Computed values

Task: estimate the PBE0 result for AlB2P2As (Imm2) (under 7.5 GPa pressure).
Answer: calculated E_g (direct) 1.678 eV

Q: What does DFT-HSE06 give for Pb3Sn2S3Se2 (R3m) (remark: doubtful: the cells may differ in a second way, such as a distortion that only some of them made, so their differences needn't come from the stated change)?
A: The calculated E_g (direct) is 0.334 eV.

Q: What does DFT-HSE06 give for K3NaZn2Se4 (Cm)?
A: The calculated E_g (direct) is 3.023 eV and the hole conductivity effective mass (directional harmonic mean) is 0.849 m0.

Q: What does HSE12s give for moganite (SiO2) (C2/c) (-1.5% biaxial strain in the (100) plane)?
A: The calculated E_g (direct) is 8.394 eV, the E_strain is 0.928 meV atom⁻¹ and the mean in-plane normal stress in the tension-positive convention is -0.706 GPa.
Experiment gives unstrained SiO2 (P42/mnm) an optical gap of 8.75 eV (single crystal, 290 K, optical absorption threshold).

Q: What does DFT-HSE06 give for C5Si3 (Cm)?
A: The calculated E_g (direct) is 2.727 eV.

Q: What does DD-RSH-CAM give for ScInAl2O6 (P-3m1) (under 4 GPa pressure)?
A: The calculated E_g (direct) is 6.441 eV.

Task: estimate the DFT-PBEsol result for CsInI2 (R-3m).
Answer: calculated E_g (direct) 2.510 eV

Q: What does sX-LDA give for Si7C (I-42m) (under 2.5 GPa pressure)?
A: The calculated E_g (direct) is 0.619 eV.